First-principles data

fluorite-type Al2Pt [Fm-3m] / LAK / density of states N(E) averaged over approximately EF ± 0.2 eV: 0.376 states/eV per atom / average Fermi velocity: 10.37 10⁵ m/s
beta-NaN3 / SevenNet-0 (machine-learned potential) / bulk modulus B: 27 GPa; vs observed: NaN3 (C2/m): bulk modulus = 17.56 GPa (equation of state)
hexagonal LaBr3 [P63/m], on the lattice of LaCl3 / PET-OMAD-S (machine-learned potential) / bulk modulus B: 41 GPa
A15 SnTa3 / r2SCAN / density of states N(E) averaged over approximately EF ± 0.2 eV: 1.071 states/eV per atom
rhombohedral BAlN2 [R3m] / PET-OMat-S+D3(BJ) (machine-learned potential) / V/N: 8 A^3/atom
AgAl [P-3m1] / PBE / V/N: 17 A^3/atom; vs observed: AgAl (R-3m): volume = 17.18 Å³/atom (diffraction)
hexagonal Li3P [P63/mmc] / PBEsol / bulk modulus B: 41 GPa; vs observed: bulk modulus = 30 GPa (hexagonal Na3As-type, powder, 300 K, XRD pressure-volume data)
cubic Ru4ScZr3 [Im-3m] / PBEsol / formation enthalpy: -0.7 eV atom⁻¹
rock-salt ZrN [Fm-3m] / PBEsol / density of states N(E) averaged over approximately EF ± 0.2 eV: 0.326 states/eV per atom / average Fermi velocity: 10.38 10⁵ m/s / Drude ħω_p (rms average over x, y and z): 8.923 eV / orientation-averaged ρλ product: 6.580 10⁻¹⁶ Ω m²; vs observed: ZrN (Fm-3m): plasma energy = 7.66 eV (film, 295 K, Drude-Lorentz fit to published optical spectra)
hexagonal MoSi2 / PET-OMAD-S (machine-learned potential) / V/N: 13 A^3/atom; vs observed: MoSi2 (I4/mmm): volume = 13.42 Å³/atom (diffraction)
6H-SiC / PBE+D3(BJ) / hole eff. mass (directional harmonic avg.): 0.626 m_0; vs observed: hole mass = 1 m_e (6H, p-type, Hall measurements)
cubic Pb3CaSe4 [Pm-3m] / r2SCAN / hole eff. mass (directional harmonic avg.): 0.118 m_0
trigonal Mg2HgS3 [P3m1] / PBEsol (remark: doubtful) / total (electronic + ionic) dielectric constant: 10
wurtzite BP [P63mc] / mBJ / hole eff. mass (directional harmonic avg.): 0.393 m_0
monoclinic Al2LaCu3O6 [C2/m] / r2SCAN / formation enthalpy: -2.3 eV atom⁻¹
fluorite CdF2, +1.6% biaxial strain in the (001) plane / AM05 / calculated band-gap energy: 2.9 eV; vs observed: unstrained CdF2 (cubic fluorite, Fm-3m): band gap = 8.0 eV
CaF2-type Ga2Pt / PBEsol / V/N: 17 A^3/atom; vs observed: volume = 17.21 Å³/atom (diffraction)
antifluorite Rb2S [Fm-3m], at 2 GPa / PET-OMat-S (machine-learned potential) / V/N: 36 A^3/atom; vs observed: Rb2S (Fm-3m) at ambient pressure: volume = 37.31 Å³/atom (diffraction)
tetragonal Ni2CaAs2 [I4/mmm] / PET-OMAD-S (machine-learned potential) / bulk modulus B: 93 GPa
ScInN2 [P4/mmm], -3% biaxial strain in the (001) plane / PBEsol (remark: without LO-TO splitting) / highest-frequency Γ mode without LO–TO splitting: 501 cm^-1
delafossite GaCuO2, +3.6% uniaxial strain along [0001] / LDA / E(ε) − E(0): 19.16 meV atom⁻¹ / longitudinal stress in uniaxial tension (+) or compression (−): 15.98 GPa
2H-SnS2 [P-3m1], -1.5% biaxial strain in the (0001) plane, other dimensions held / PBE+D3(BJ) / CBM effective mass: 0.36 m_0
fluorite-type NbH2, +2.4% uniaxial strain along [001] / RPBE / density of states N(E) averaged over approximately EF ± 0.2 eV: 0.335 states/eV per atom / average Fermi velocity: 5.377 10⁵ m/s / Drude ħω_p (rms average over x, y and z): 5.959 eV / basal-plane Drude plasma energy ħω_p: 5.815 eV / intraband plasma energy for polarisation parallel to the c axis: 6.237 eV / orientation-averaged ρλ product: 8.098 10⁻¹⁶ Ω m²
WVC [I-4m2] / PBEsol / bulk modulus B: 248 GPa
tetragonal Al2GaBN4 [I-42m], +1.6% biaxial strain in the (100) plane / PET-MAD-S 1.6+D3(BJ) (machine-learned potential) / V/N: 9 A^3/atom
GaAl2N3 [I4/mmm], +3% uniaxial strain along [100], other dimensions held / HSE06@PBE / calculated lowest direct band-gap energy E_dir: 4.162 eV; vs observed: GaAl2N3 (alloy, P63mc): band gap = 4.87 eV (film, optical transmittance and reflectance)
hcp Sc, -3% uniaxial strain along [0001] / PBEsol / lowest zone-centre optic mode frequency (negative when imaginary): 145.8 cm^-1 / phonon resistivity ρph perpendicular to c at T = 300 K: 55.27 micro-ohm cm / ρph(300 K) along c: 20.74 micro-ohm cm / dimensionless electron–phonon coupling λel-ph: 0.476 / mean free path le of conduction electrons at 300 K: 2.599 nm; vs observed: unstrained Sc (P63/mmc): resistivity = 70.9 μΩ cm (in the basal plane, 295 K, handbook value), resistivity = 26.9 μΩ cm (along c, 295 K, handbook value)
rhombohedral ScNaSe2 [R-3m] / PET-OMAD-S (machine-learned potential) (remark: without LO-TO splitting) / highest-frequency Γ mode without LO–TO splitting: 279 cm^-1
zinc-blende AlAs, +1.5% biaxial strain in the (110) plane / r2SCAN+D3(BJ) / lowest zone-centre optic mode frequency (negative when imaginary): 351.9 cm^-1
tetragonal PtCuIrRu [P4mm] / PET-OMat-S (machine-learned potential) / bulk modulus B: 232 GPa
tetragonal RhPt [I41/amd] / r2SCAN / V/N: 15 A^3/atom
tetragonal V2ZrHfN4 [P4/mmm] / rVV10 / density of states N(E) averaged over approximately EF ± 0.2 eV: 0.680 states/eV per atom / spin polarization near the Fermi level: 40.46 % / maximum local spin moment: 1.061 Bohr magnetons